[r2SCAN+U] TlCrO3 (P6322): formation energy per atom = -1.52 eV per atom
[r2SCAN meta-GGA] Pt3B2 (Pbcn, orthorhombic): formation energy per atom = -0.17 eV per atom
[r2SCAN+U] CdMnO3 (Pnma, orthorhombic): formation energy per atom = -1.62 eV per atom
[r2SCAN meta-GGA] LaRhSn (P-62m, hexagonal): formation energy per atom = -0.94 eV per atom
[r2SCAN meta-GGA] Sc2W3Ir3 (P4/mmm, tetragonal): formation energy per atom = -0.46 eV per atom
[r2SCAN+U+rVV10] MgMnWBr7 (P2/c, monoclinic): formation energy per atom = -1.12 eV per atom
[r2SCAN meta-GGA] GdAl4 (Imma): formation energy per atom = -0.35 eV per atom
[r2SCAN+rVV10] TlLaTe2 (P4/mmm, tetragonal): formation energy per atom = -1.20 eV per atom
[r2SCAN+rVV10] Re2O4Cl5 (P1): formation energy per atom = -1.25 eV per atom
[r2SCAN meta-GGA] Li2Mg2BN3 (P-4m2, tetragonal): formation energy per atom = -0.96 eV per atom
[r2SCAN+U] Fe2MoO6 (C2, monoclinic): formation energy per atom = -1.67 eV per atom
[r2SCAN meta-GGA] lithium strontium vanadate (LiSrVO4) (C2/m, monoclinic): formation energy per atom = -2.85 eV per atom
[DFT (PBE)] BaMgAsH (P31m, trigonal): formation energy per atom = -0.82 eV per atom
[r2SCAN meta-GGA] KCdBi (P6_3/mmc, hexagonal): formation energy per atom = -0.41 eV per atom
[r2SCAN+rVV10] Na3Ag2Te2I (R-3m, rhombohedral): formation energy per atom = -0.81 eV per atom
[r2SCAN meta-GGA] vacancy-ordered double perovskite Cs2PdI6: formation energy per atom = -0.94 eV per atom
[DFT (PBE)] UTa4Si3 (I4/mcm, tetragonal): formation energy per atom = -0.42 eV per atom
[r2SCAN+U] Ag2FeO4 (Fddd, orthorhombic): formation energy per atom = -0.58 eV per atom
[HSEsol] K4NaAl5Te10 (P1): formation energy per atom = -0.86 eV per atom
[r2SCAN meta-GGA] LaMoO4Br (Pc, monoclinic): formation energy per atom = -2.69 eV per atom
[r2SCAN+rVV10] CsFeF4 (P4/mbm, tetragonal): formation energy per atom = -2.87 eV per atom
[r2SCAN+U] Rb2Sn2O3 (R-3m, rhombohedral): formation energy per atom = -1.63 eV per atom
[r2SCAN+rVV10] Zn(OH)2·3H2O (P1, triclinic): formation energy per atom = -1.13 eV per atom
[r2SCAN meta-GGA] BeB2O4 (Pc): formation energy per atom = -2.67 eV per atom
[r2SCAN+U] molybdenum(IV) oxide (MoO2) (Pbcn, orthorhombic): formation energy per atom = -2.00 eV per atom [observed: MoO2 (monoclinic, P21/c): formation enthalpy = -590 kJ/mol (298 K)]
[r2SCAN+rVV10] Cs3Lu5Sb6 (F222, orthorhombic): formation energy per atom = -0.80 eV per atom
[r2SCAN meta-GGA] lanthanum monotelluride (LaTe) (P6_3/mmc, hexagonal): formation energy per atom = -1.76 eV per atom [observed: LaTe (Fm-3m): formation enthalpy = -279.2 kJ/mol (298 K, Knudsen effusion mass spectrometry)]
[r2SCAN meta-GGA] AgY2PSe2 (P-3m1): formation energy per atom = -1.55 eV per atom
[r2SCAN+U] Sr2NiRhO6 (C2/m, monoclinic): formation energy per atom = -1.85 eV per atom
[r2SCAN meta-GGA] beta-bismuth tetratitanate: formation energy per atom = -2.75 eV per atom
[r2SCAN+U] SrFeSi2O6 (I4/m, tetragonal): formation energy per atom = -2.88 eV per atom
[r2SCAN+U] KFeO2 (C2/c): formation energy per atom = -1.63 eV per atom [observed: KFeO2 (Pbca): formation enthalpy = -691 kJ/mol (298 K, thermochemical tables)]